Calculated properties

Experimentally, AlScO3 (Pnma) has a volume of 9.30 Å³/atom (283 K, diffraction). Calculations on AlScO₃ (P3m1) with MACE-MPA-0 (machine-learned potential) yield a volume of 11.7 A^3/atom.

With PET-OMat-S (machine-learned potential), we obtain for Ru₃Co (P-6m2) (under biaxial strain of -1% in the (0001) plane) a volume of 12.9 A^3/atom.

With PET-OMAD-S (machine-learned potential), we obtain for NbZr2N3 (P-3m1) a volume of 11.3 A^3/atom.

Calculations on BaSr₂Sn₃O₉ (P4/mmm) (under biaxial strain of +1.6% in the (001) plane) with PET-OMAD-S+D3(BJ) (machine-learned potential) yield a volume of 13.7 A^3/atom.

Calculations on ordered PbSi₀.₅Ge₁.₅ (Cm) with PET-OMat-S (machine-learned potential) yield a volume of 28.9 A^3/atom.

Calculations on TiRuTe (F-43m) with MACE-MPA-0 (machine-learned potential) yield a volume of 19.5 A^3/atom.

Calculations on CoSi₃P₃ (P2₁) with PBE yield a volume of 15.5 A^3/atom.

Calculations on beta-Ta₂N with MACE-MPA-0 (machine-learned potential) yield a volume of 13.6 A^3/atom.

With PBE, we obtain for ordered ScIn₀.₅Al₀.₅O₃ (R3) a volume of 11.4 A^3/atom.

With rev-vdW-DF2, we obtain for ordered Zn₀.₆₂₅Mg₀.₃₇₅O (C2/m) (pressure: 1 GPa) a volume of 9.7 A^3/atom.

Calculations on ordered Al₀.₅In₀.₅P₀.₅As₀.₅ (R3m) with PET-OMat-S (machine-learned potential) yield a volume of 24.9 A^3/atom.

Experimentally, unstrained Zr3Sn (Pm-3n) has a volume of 22.31 Å³/atom (diffraction). With PBE, we obtain for Zr3Sn (Fm-3m) (+3% uniaxial strain along [111]) a volume of 22.6 A^3/atom.

With PET-OMAD-S (machine-learned potential), we obtain for Cd8S7Se (P3m1) (+1.5% uniaxial strain along [1-100]) a volume of 25.2 A^3/atom.

With PBEsol, we obtain for ordered GaP₀.₅As₀.₅ (Pmn2₁) (uniaxially strained by +1.6% along [010]) a volume of 21.5 A^3/atom.

Calculations on ordered Sn₀.₅Si₀.₅O₂ (F222) with PBE+D3(BJ) yield a volume of 17.1 A^3/atom.

Calculations on ordered CdS₀.₈Se₀.₂ (I4/mmm) with SevenNet-0 (machine-learned potential) yield a volume of 21.5 A^3/atom.

Calculations on Sn2GeC (P-4m2) (+2% biaxial strain in the (001) plane) with r²SCAN yield a volume of 22.4 A^3/atom.

Calculations on ordered Al₁.₅Ga₀.₅O₃ (R32) (R32 configuration, 46% heteroatomic pairs) with PBE yield a volume of 9.0 A^3/atom.

Calculations on ordered W₀.₅Mo₀.₅O₃ (P4mm) (pressure: 3 GPa) with MACE-MPA-0 (machine-learned potential) yield a volume of 14.2 A^3/atom.

With PET-OMAD-S (machine-learned potential), we obtain for NaTlO (Pnma) (at 8 GPa) a volume of 15.2 A^3/atom.

With PBEsol, we obtain for RuFe2Pt (P4/mmm) a volume of 12.7 A^3/atom.

Calculations on AuIn₄ (C2/m) with PBEsol yield a volume of 23.8 A^3/atom.

With PBEsol, we obtain for CaLa₂BiO₆ (R-3) a volume of 16.2 A^3/atom.

With PBE, we obtain for SmYCo₁₀ (Pmmm) a volume of 13.9 A^3/atom.